Calculated properties

At the PET-OMAD-S (machine-learned potential) level, tetragonal MgPbBi2 (space group No. 123) (+1.2% biaxial strain parallel to (001)) shows a volume of 28.5 Å³/atom. According to DFT-HSE06, Ga2AlP3 (space group Imm2) has a theoretical band gap of 2.31 eV. According to DFT-PBEsol, silicon-II has a volume of 15.0 Å³/atom. As measured, Si (Fd-3m) has a volume of 20.02 Å³/atom (diffraction). According to rigid-ion Morse (force field), orthorhombic ordered Ge0.5Si0.5O2 (space group No. 65) (uniaxially strained by -0.8% along [100]) has an energy relative to the unstrained cell of 0.624 meV/atom and a uniaxial stress, positive in tension of -2.848 GPa.